Task: estimate the r2SCAN+U result for CrF6Mo [R-3, No. 148].
Answer: modulus of rigidity 31 GPa and Young's modulus 70 GPa

Q: What does DFT-PBEsol give for BaAl3Si [I4mm]?
A: The atomic volume is 21.8 Å3/atom.

Task: estimate the vdW-DF-cx result for BiGeTe3 [R-3, No. 148].
Answer: magnetic moment per atom 0.00 μ_B/atom

Task: estimate the the study of a defect (r2SCAN+rVV10, against HSE06's band edges) result for the Ba(In) defect in As3Ga2In [Cc, No. 9].
Answer: defect formation energy at mid-gap under the most favorable growth conditions 3.04 eV and defect formation energy at mid-gap on the lowest-energy site under the most favorable growth conditions 3.04 eV

Task: estimate the r2SCAN+rVV10 result for cubic perovskite caesium cadmium bromide [Pm-3m, No. 221].
Answer: modulus of rigidity 16 GPa and Young's modulus 40 GPa
In experiments on CsCdBr3 (hexagonal, P63/mmc), the shear modulus is 7.7 GPa (G66 component).

Task: estimate the DFT-r2SCAN result for La4O22Si4Ti5 [C2/m, No. 12].
Answer: atomic volume 12.1 Å3/atom

Task: estimate the DFT-r2SCAN result for a CeGeIr(1 0 1) slab [Pnma, No. 62] (remark: on (101), O next to Ce, H to Ce and Ir, at a higher saddle than the lowest, with the bond at 1.24 Å).
Answer: r2SCAN saddle-point energy for H2O dissociation -0.562 eV

Q: What does DFT-HSE06 give for LiCaAlN2 [P21/c]?
A: The calculated electronic band gap is 4.02 eV.

Q: What does r2SCAN, against HSE06's band edges give for the F(i) defect in Al4O7Sn [Pmn2_1, No. 31]?
A: The position of the defect's donor level below E_CBM is 3.19 eV, the defect acceptor level above the valence band edge is 1.48 eV and the deepest defect level measured from the nearest band edge is 1.48 eV.

Task: estimate the DFT-r2SCAN result for H6LaNaOs [F-43m, No. 216].
Answer: ion-clamped dielectric constant (r²SCAN) 4.88

Task: estimate the r2SCAN+U ΔSCF, scaled to measurement result for LaP2S6Tl [P2_1/c, No. 14].
Answer: lowest Ce³⁺ 4f–5d absorption energy 3.36 eV and photon energy of Ce(III) 5d-4f luminescence 2.84 eV

Q: What does DFT-r2SCAN give for a MnMoN2(0 1 1) slab [Pbcm, No. 57] (remark: perhaps lowered by a distortion)?
A: The surface energy γ is 2.35 J/m^2.

Task: estimate the DFT-r2SCAN result for UWSi [Pnma].
Answer: mass density 14.26 g/cm3, energy above the convex hull of competing phases -13 meV/atom, cohesive energy per atom 6.34 eV atom⁻¹ and D(EF) 0.73 per eV per atom

Task: estimate the vdW-DF-cx result for a 1T-tantalum(IV) selenide(0001) slab.
Answer: work function Φ 4.87 eV
As measured, TaSe2 (P63/mmc) has a work function of 5.5 eV (film, 4 layers, in-situ ultraviolet photoemission).

Task: estimate the DFT-r2SCAN result for a Bi5Pt3Sn(0001) slab [P31m, No. 157] (remark: on the Sn side of (0001), C next to Bi, O to Bi and Sn).
Answer: energy barrier for dissociating gaseous CO2 on the surface (r²SCAN) 2.371 eV, dissociation barrier of adsorbed CO2 (r2SCAN) 2.45 eV and r2SCAN saddle-point energy for CO2 dissociation 2.37 eV

Q: What does DFT-HSE06 give for löllingite (iron diarsenide)?
A: The calculated minimum direct band gap is 1.74 eV.

Task: estimate the DFT-r2SCAN result for an AlBBaO4(2 0 -1) slab [Cm, No. 8] (remark: may be polar).
Answer: surface energy γ 1.16 J/m^2

Q: What does DFT-r2SCAN give for the (001) surface of Ba2MoO4 [I4/mmm]?
A: The surface energy γ is 0.51 J/m^2.

Q: What does r2SCAN+rVV10 give for GeTe4Zn2 [I-4, No. 82]?
A: The mass density is 5.72 g/cm3, the energy above the convex hull of competing phases is 15 meV/atom and the cohesive energy per atom is 2.80 eV atom⁻¹.

Task: estimate the r2SCAN, against HSE06's band edges result for the P(i) defect in K2NiF4-type C2S.
Answer: position of the defect's donor level below E_CBM 3.59 eV, defect acceptor level above the valence band edge 3.07 eV and deepest defect level measured from the nearest band edge 3.05 eV

Q: What does DFT-r2SCAN give for layered perovskite Li2O7SrTa2 [Cmcm, No. 63]?
A: The magnetic moment per atom is 0.00 μ_B/atom.

Q: What does MS2 give for ScNbNi6 [Pmm2]?
A: The maximum local magnetic moment is 0.43 μ_B, the saturation magnetic polarisation Js is 0.00 T and the abs((N_↑ − N_↓)/(N_↑ + N_↓)) at EF is 0.00 %.

Q: What does DFT-r2SCAN give for the (010) surface of BaPd4P2 [Cmmm] (remark: on (010), with the saddle 0.38 eV below the gas)?
A: The energy barrier for dissociating gaseous H2S on the surface (r²SCAN) is 0.00 eV.

Task: estimate the DFT-r2SCAN result for O56TaV15Zr8 [R3, No. 146].
Answer: E_f -2.91 eV atom⁻¹